With DFT (PBE), we obtain for In₂GaAlSbAs₃ (Cm, #8) a V/N of 28.2 Å^3/atom.
With DFT-LDA, we obtain for δ-Ni₂Al₃ (remark: doubtful: it includes the strain energy of another functional's geometry) an E_f of -0.62 eV atom⁻¹. In experiments on Ni2Al3 (P-3m1), the formation enthalpy is -282.4 kJ/mol (hexagonal, 298 K).
Calculations on Sb on the Ge site in GeSi₃C₃Sn (P3m1, #156) (1 in 4) with PBEsol+D3(BJ) (remark: doubtful: it includes the strain energy of another functional's geometry) yield a substitutional energy of 0.84 eV.
Calculations on As substituting for Si (site 5 of 5) in Ti8Si7Ge (P2/m) (1 in 14) with r2SCAN+D3(BJ) (remark: doubtful: it includes the strain energy of another functional's geometry) yield a substitutional energy of 0.14 eV.
With DFT (PBE), we obtain for a (010)-oriented Nb₂AsP surface (Imm2, #44) (6.8 Å film) an electron work function of 4.39 eV.
Calculations on a (112̄0)-oriented WC-type tantalum monocarbide surface (P6̄m2, #187) (10.6 Å film) with DFT (PBE) (remark: doubtful: it includes the strain energy of another functional's geometry) yield a surface energy of 2.62 J/m^2. Measurements on TaC (phase not stated) find a mean surface energy of 1.29 J/m² (1373 K).
With DFT (PBE), we obtain for a (100)-oriented MgMnGe surface (P4/nmm, #129) (3.9 Å film) an electron work function of 4.01 eV.
With DFT (PBEsol), we obtain for the neutral Si vacancy in HfTiGe₂Si₂ (F222, #22) (36-atom cell, from the pure elements) an E_form of 2.41 eV.
With DFT (PBE), we obtain for a (100)-oriented Ga₃PAs₂ surface (Imm2, #44) (3.9 Å film) an E_vac − E_VBM of 5.20 eV.
With DFT (PBE), we obtain for a sheet of TaNbW2S8 (remark: doubtful: it includes the strain energy of another functional's geometry) a mixing enthalpy ΔH_mix with respect to NbWS₄ and TaWS₄ in the same 2D structure of -0.346 meV per atom.
With optB88-vdW, we obtain for TiCo (Pm3̄m, #221) (remark: doubtful: it includes the strain energy of another functional's geometry) an E_f of -0.42 eV atom⁻¹. Experimentally, it has a formation enthalpy of -82.6 kJ/mol (298 K, direct synthesis calorimetry).
With MS2, we obtain for a (112̄0)-oriented GaAlNP surface (P3m1, #156) (6.9 Å film) (remark: doubtful: it includes the strain energy of another functional's geometry) a surface energy of 0.42 J/m^2.